Computed values

- ordered Sr₀.₂₅Ca₀.₇₅Cu (P3m1, No. 156): r²SCAN density of states within about 0.2 eV of the Fermi level 0.519 states/eV per atom
- Cl6 In2 K1 Y1 (R3, No. 146), +3% shear strain between [1-100] and [0001]: SCAN (remark: doubtful) hole mass (harmonic mean over directions) 4.059 m_e
- ordered Hf₀.₅Ti₀.₅Te₂ (C2/m, No. 12): PET-OMat-S (machine-learned potential) (remark: doubtful: it includes the strain energy of another functional's geometry) energy relative to the P2/m order -1.083 meV/atom
- SrS (Pm-3m): SevenNet-l3i5 (machine-learned potential) volume 24.6 Å³/atom; vs experiment: SrS (Fm-3m): volume = 27.14 Å³/atom (diffraction)
- Nb5 P6 Ta1 (R3, No. 146): PET-OMat-S (machine-learned potential) formation energy -0.13 eV/atom
- As₂Te₃ (arsenic(III) telluride) (R3̄c, No. 167), on the lattice of Sb2Te3: r²SCAN mean distance to the nearest neighbour 2.731 Å, mean distance from the As site to its 6 nearest neighbours 3.020 Å
- F6 N1 O2 V1 (C2/m, No. 12): r²SCAN+D3(BJ) (remark: doubtful) lattice constant a 8.696 Å, lattice constant b 5.750 Å, lattice constant c 4.866 Å
- Ge1 Ni4 Ti1 Zn2 (Immm, No. 71): r²SCAN+rVV10 theoretical band gap 0.00 eV